- monoclinic C5Nb6: r2SCAN volume 12.2 Å³/atom; vs measured: volume = 12.00 Å³/atom (diffraction)